At the HSE level, SnSi [P63/mmc] shows a computed band gap of 0.84 eV.

When bulk RuSi0.5Ge0.5 (alloy, P213) is measured, the band gap is 0.2 eV (electrical transport). According to HSEsol, the cubic GeRu₂Si (110) surface [Fm-3m, No. 225] (6.3 Å film) has a computed band gap of 0.00 eV.

According to vdW-DF-C09, monoclinic AuCuIr₄Zn₆ [C2/m, No. 12] has a computed band gap of 0.00 eV.

According to HSE, monoclinic AlGe₂V₈ [C2/m, No. 12] has a computed band gap of 0.00 eV.

At the HSE level, the (11-20) surface of Ni3Cu [R-3m] (7.4 Å film) shows a computed band gap of 0.00 eV.

At the HSE level, half-Heusler AsHfRh shows a computed band gap of 1.01 eV.

At the HSE level, the trigonal AlGa₂Ni₃ (10-10) surface [P-3m1, No. 164] (10.5 Å film) shows a computed band gap of 0.00 eV.

According to HSE, a (10-10) film of ScZr8 (about 7 Å thick ({11-20} on the underlying hexagonal axes), with Ti for the outermost Zr) has a computed band gap of 0.00 eV.

At the GGA-PBEsol level, the trigonal Ni₂P₂Ta (10-11) surface [P-3m1, No. 164] (13.8 Å film) shows a computed band gap of 0.00 eV.

At the DD-r2SCANH+SOC level, monoclinic Ca₂Mn₃O₁₆Re [Cm, No. 8] shows a computed band gap of 4.48 eV.

At the WC level, trigonal BaF₆NiSr [P3m1, No. 156] shows a computed band gap of 1.78 eV.

At the GGA-PBEsol level, the (110) surface of Sc6S5 [C2/m] (15.5 Å film) shows a computed band gap of 0.00 eV.

At the HISS+SOC level, the orthorhombic sodium monouranate (100) surface [Pbam, No. 55] (5.7 Å film) (remark: doubtful: the k-points may have missed a band edge, or a crossing of bands) shows a computed band gap of 4.75 eV.

According to HSE, orthorhombic AgNbRb₂S₄ [Fddd, No. 70] has a computed band gap of 3.14 eV.

At the HSE level, the (10-10) surface of Mg3RhAg2 [P-3m1] (3.9 Å film) shows a computed band gap of 0.00 eV.

At the CAM-B3LYP level, Ca3Bi3As2PSe2S [P1] shows a computed band gap of 3.69 eV.